WAs2 (I4/mmm) by PBEsol → atomic volume 17.7 A^3/atom
ordered Si1.5Ge0.5C (Imm2, #44), -1.5% (001) biaxial strain by PET-OMat-S (machine-learned potential) → atomic volume 13.1 A^3/atom
VTiCN (P4/mmm, #123) by PBE → atomic volume 9.4 A^3/atom
Zr2TiC3 (I4/mmm, #139) by PET-MAD-S 1.6 (machine-learned potential) → atomic volume 12.3 A^3/atom
CdHgTe2 (R3m) by PET-OMat-S (machine-learned potential) → atomic volume 36.7 A^3/atom
AuVCGe (R3m) by PBEsol → atomic volume 16.5 A^3/atom
MoGaAs (I4mm), -0.8% biaxial strain in the (110) plane by LDA → atomic volume 14.4 A^3/atom
HgZnSSe (R3m), +1% biaxial strain in the (0001) plane by Stillinger-Weber (force field) → atomic volume 24.1 A^3/atom
Cs2LiInBr6 (P4/mmm, #123), P4/mmm chemical order, 67% hetero-pairs by PBEsol → atomic volume 32.8 A^3/atom
TiMoSi (P-62m) by RPBE → atomic volume 15.4 A^3/atom
PbGeTi2O6 (I4mm, #107) by PBE → atomic volume 14.0 A^3/atom
SrTiO3 (Amm2) by PET-OMAD-S (machine-learned potential) → atomic volume 11.8 A^3/atom [measured: SrTiO3 (Pm-3m): volume = 11.91 Å³/atom (diffraction)]